Computed values

At the PW91 level, α-NiS (P6₃/mmc, no. 194) (remark: doubtful: it includes the strain energy of another functional's geometry) shows an energy of formation of -0.3 eV per atom. Experimentally, NiS (P63/mmc) has a formation enthalpy of -92.8 kJ/mol (NiAs type, 298 K). At the DFT (PBE) level, monoclinic TbCo₈Si₃ (C2/c, no. 15) shows an energy of formation of -0.4 eV per atom. According to DFT (PBEsol), monoclinic CdCrSi (C2, no. 5) has an energy of formation of 0.2 eV per atom. At the DFT-LDA level, tetragonal YInGeMoS₈ (I4̄m2, no. 119) (remark: doubtful: it includes the strain energy of another functional's geometry) shows an energy of formation of -0.7 eV per atom. At the PET-MAD-S 1.6 (machine-learned potential) level, a sheet of SnSeTe shows an energy of formation of 0.0 eV per atom. According to DFT (PBEsol), cubic Mn₃Ga (Pm3̄m, no. 221) has an energy of formation of 0.0 eV per atom. According to PET-OMat-S (machine-learned potential), monoclinic MnFeP₂ (Cc, no. 9) has an energy of formation of -0.6 eV per atom. At the LAK level, KCo2Mg9 (P6/mmm) (remark: doubtful: it includes the strain energy of another functional's geometry) shows an energy of formation of 0.2 eV per atom. At the DFT (PBE) level, a two-dimensional structure of FeOCl (remark: not the ground state) shows an energy of formation of -1.1 eV per atom. At the r2SCAN meta-GGA level, tetragonal Ca₂LaGeP (P4mm, no. 99) shows an energy of formation of -0.6 eV per atom. At the MACE-MPA-0 (machine-learned potential) level, rhombohedral KNbO3 (R3m) shows an energy of formation of -2.6 eV per atom. Measurements on KNbO3 (orthorhombic perovskite, Amm2) find a formation enthalpy of -1336 kJ/mol (powder, 298 K, oxide melt solution calorimetry with thermochemical cycle). According to DFT (PBE), TiPt2IrSi4 (Pm) has an energy of formation of -0.6 eV per atom. At the r2SCAN meta-GGA level, β-FeB (spins ferromagnetic) (remark: doubtful: it includes the strain energy of another functional's geometry) shows an energy of formation of -0.2 eV per atom. Experimentally, FeB (Pnma) has a formation enthalpy of -17 kcal/mol (298 K). At the r2SCAN meta-GGA level, trigonal Al₅BSb₆ (P3m1, no. 156) shows an energy of formation of 0.0 eV per atom. According to DFT (PBE), orthorhombic TaZr₂NbSi₄ (Pmmm, no. 47) has an energy of formation of -0.4 eV per atom. According to revPBE, CaPbS2 (P4/mmm) has an energy of formation of -1.3 eV per atom. At the r2SCAN+D3(BJ)-ATM level, tetragonal Sr₂HfNbO₆ (P4/mmm, no. 123) shows an energy of formation of -3.4 eV per atom. At the MACE-MPA-0 (machine-learned potential) level, rhombohedral CaRu₂ZrO₆ (R32, no. 155) shows an energy of formation of -2.0 eV per atom. At the r2SCAN meta-GGA level, orthorhombic Fe₂SeTe (C222, no. 21) (remark: doubtful: it includes the strain energy of another functional's geometry) shows an energy of formation of 0.0 eV per atom. At the DFT-LDA level, fluorite-type ScH₂ (Fm3̄m, no. 225) shows an energy of formation of -0.9 eV per atom. When ScH2 (Fm-3m) is measured, the formation enthalpy is -208 kJ/mol. At the DFT (PBEsol) level, cubic Sr₂RuSnO₆ (Fm3̄m, no. 225) shows an energy of formation of -2.0 eV per atom. At the DFT (PBEsol) level, KAg2PS4 (I-42m) shows an energy of formation of -0.5 eV per atom. At the PET-MAD-S 1.6 (machine-learned potential) level, PtZn (P63/mmc) shows an energy of formation of -0.4 eV per atom. At the SevenNet-0 (machine-learned potential) level, hexagonal SbTaBi₂I₂ (P6̄m2, no. 187) (remark: doubtful: it includes the strain energy of another functional's geometry) shows an energy of formation of 0.2 eV per atom. According to DFT (PBEsol), trigonal MgZnO₂ (P3m1, no. 156) (P3m1 order with 33% unlike pairs) (remark: doubtful: it includes the strain energy of another functional's geometry) has an energy of formation of -2.1 eV per atom. At the rVV10 level, YPbAsI2 (P-6m2) shows an energy of formation of -0.6 eV per atom. At the SevenNet-0 (machine-learned potential) level, rhombohedral Cs₄GaNbCl₁₂ (R3̄m, no. 166) shows an energy of formation of -1.7 eV per atom. According to PET-OMat-S (machine-learned potential), triclinic SnGe₂Te₃ (P1, no. 1) (P1 order with 50% unlike pairs) has an energy of formation of -0.2 eV per atom. According to DFT-LDA, NiRu (Pmm2) has an energy of formation of 0.1 eV per atom. According to PET-OMat-S (machine-learned potential), rhombohedral InAlNSb (R3m, no. 160) has an energy of formation of 0.0 eV per atom. At the DFT (PBE) level, Ca3AsPO8 (R3m) (remark: doubtful: it includes the strain energy of another functional's geometry) shows an energy of formation of -2.5 eV per atom. At the PBE+U level, rhombohedral Mg₆CrNi₃O₁₂ (R32, no. 155) shows an energy of formation of -2.1 eV per atom.